According to r2SCAN-L, ferruccite (NaBF4) (under 3 GPa) has a theoretical band gap of 8.99 eV.
At the r2SCAN meta-GGA level, LiHfRhSi (space group F-43m) shows a theoretical band gap of 1.91 eV.
Experimentally, unstrained CdS (P63mc) has a band gap of 2.5 eV. According to GW (G₀W₀@HSE06), rock-salt CdS (space group Fm-3m) (+2% biaxial strain in the (001) plane, other dimensions held) has a theoretical band gap of 1.27 eV.
According to DFT-LDA, NiAs-type NbS ([1-100] axis strained uniaxially by +1%) has a theoretical band gap of 0.00 eV.
At the HSEsol level, Ru6Zn4SiGe (space group C2/m) shows a theoretical band gap of 0.00 eV.
At the MGGAC level, Sn4S7Se (space group R3m) (under 4.5 GPa) shows a theoretical band gap of 1.72 eV.
At the LAK level, Ga2AlAsSb2 (space group P3m1) ([0001] axis strained uniaxially by +0.75%) shows a theoretical band gap of 0.00 eV.
At the DD-r2SCANH level, Ca2ICl3 (space group Cm) shows a theoretical band gap of 6.99 eV.
According to HISS, InGa3Sb2As2 (space group R3m) (remark: doubtful) has a theoretical band gap of 0.38 eV.
Experimentally, unstrained InSe (P-6m2) has a band gap of 1.31 eV (4 K, near-band-edge photoluminescence peak). At the r2SCANh level, epsilon-InSe (space group P-6m2) (+2.4% biaxial strain in the (0001) plane, other dimensions held) shows a theoretical band gap of 0.92 eV.
According to HSE06 hybrid DFT, PbZn4Te3Se2 (space group C2/m) has a theoretical band gap of 0.00 eV.
At the r2SCAN meta-GGA level, TaCuGa2 (space group P4/mmm) shows a theoretical band gap of 0.00 eV.
In experiments on unstrained Cr3Si (A15, Pm-3n), the band gap is 0 eV (metallic, no gap). According to revTPSS, A15 Cr3Si (-1.2% (001) biaxial strain) has a theoretical band gap of 0.00 eV.
According to HSEsol, Sc2IrAg (space group Fm-3m) has a theoretical band gap of 0.00 eV.
According to r2SCAN+SOC, HfAuCu4 (space group F-43m) (under 2 GPa) has a theoretical band gap of 0.00 eV.
At the mTASK level, BaMg2O3 (space group Immm) (-2.25% biaxial strain in the (010) plane, other dimensions held) shows a theoretical band gap of 4.99 eV.
At the DFT-LDA level, Pd3Al (space group I4/mmm) shows a theoretical band gap of 0.00 eV.
At the GW (G₀W₀@HSE06) level, InAlAsSb (space group Pmm2) ((100) biaxial strain, ε∥ = -3.6%, ε⊥ = 0) shows a theoretical band gap of 1.40 eV.
According to r2SCAN meta-GGA, Al4N2PAs (space group P3m1) (on the lattice of Ga4N2PAs) has a theoretical band gap of 0.00 eV.
At the LDA (VWN) level, BaSr3S4 (space group P4/mmm) shows a theoretical band gap of 2.16 eV.
According to r2SCAN+rVV10, CaRuO4 (space group I41/a) (+0.5% (001) biaxial strain) has a theoretical band gap of 0.74 eV.
At the DFT (PBEsol) level, CaTlSbBr2Cl4 (space group C2) ([001] axis strained uniaxially by -1.5%) shows a theoretical band gap of 2.81 eV.
In the lab, PbTe (phase not stated) shows a band gap of 0.3 eV (thermal gap from high-temperature conductivity, approximate, intrinsic conductivity slope). According to DD-RSH-CAM, zincblende PbTe has a theoretical band gap of 1.05 eV.
At the vdW-DF3-opt2 level, LiTi2Ir3 (space group P4/mmm) shows a theoretical band gap of 0.00 eV.